1. Nb₂MoRu in P4/mmm, tetragonal: PBEsol DOS within ~0.2 eV of EF 0.438 states/eV per atom, mean carrier speed at the Fermi energy 5.750 10⁵ m/s, isotropic shear modulus μ (Hill approximation) 104.4 GPa, E_Hill 274.7 GPa, elastic stiffness coefficient c11 376.7 GPa, elastic stiffness coefficient c12 209.4 GPa
2. LaPt5Al2 in I4/mmm: vdW-DF3-opt2 DOS within ~0.2 eV of EF 0.287 states/eV per atom
3. Ta₄NiCo in I422, tetragonal: optB88-vdW DOS within ~0.2 eV of EF 0.957 states/eV per atom
4. Ag₂Au in I4/mmm, tetragonal: AM05 DOS within ~0.2 eV of EF 0.283 states/eV per atom, mean carrier speed at the Fermi energy 11.62 10⁵ m/s
5. Mg₂ScPd₃ in P4/mmm, tetragonal, uniaxially strained by +3% along [110], zero transverse strain: HSE06 DOS within ~0.2 eV of EF 0.272 states/eV per atom, strain-induced change in total energy 8.594 meV atom⁻¹, σ (uniaxial, tension positive) 5.274 GPa
6. ZrCu₂Ga in Fm-3m, cubic, uniaxial strain ε = -2.25% along [111]: r2SCAN DOS within ~0.2 eV of EF 0.282 states/eV per atom, mean carrier speed at the Fermi energy 7.824 10⁵ m/s, strain-induced change in total energy 4.194 meV atom⁻¹, σ (uniaxial, tension positive) -4.394 GPa
7. TaRu₅Si₄ in P4/mmm, tetragonal, -0.75% (110) biaxial strain: r²SCAN+SOC DOS within ~0.2 eV of EF 0.340 states/eV per atom, direction-averaged in-plane stress σip (positive for tension) -3.053 GPa
8. GaInNAs in Pmn2₁, orthorhombic: OFR2 DOS within ~0.2 eV of EF 0.020 states/eV per atom
9. Mg2La2Ag3AuIn2 in C2: r2SCAN (remark: doubtful) DOS within ~0.2 eV of EF 0.608 states/eV per atom
10. Mn5Fe in P-62m: LDA DOS within ~0.2 eV of EF 1.238 states/eV per atom
11. MoNiSi₂ in P4/nmm, tetragonal, lattice parameters set to TiNiSi₂ values: r2SCAN DOS within ~0.2 eV of EF 0.287 states/eV per atom
12. CaAg2Ge2 in I4/mmm, +2% uniaxial strain along [110], other dimensions held: LDA DOS within ~0.2 eV of EF 0.304 states/eV per atom
13. Zr₂Ti₂PbAs in I4mm, tetragonal, lattice parameters set to Zr₂Ti₂PbSb values: PBEsol DOS within ~0.2 eV of EF 0.888 states/eV per atom
14. Ba₂PtZn in Amm2, orthorhombic, lattice parameters set to Sr₂PtZn values: r²SCAN+SOC DOS within ~0.2 eV of EF 0.772 states/eV per atom, mean carrier speed at the Fermi energy 3.404 10⁵ m/s
15. B19 TiAu martensite, -2% (100) biaxial strain: LDA DOS within ~0.2 eV of EF 1.203 states/eV per atom, mean carrier speed at the Fermi energy 2.702 10⁵ m/s, highest spin moment of any atom 0.000 Bohr magnetons; vs observed: unstrained TiAu (orthorhombic Pmma): ordered moment 0.15 μB (for Ti, neutron diffraction)
16. Sr3InO in Pm-3m, -2% biaxial strain in the (001) plane: AM05 DOS within ~0.2 eV of EF 0.895 states/eV per atom, direction-averaged in-plane stress σip (positive for tension) -1.043 GPa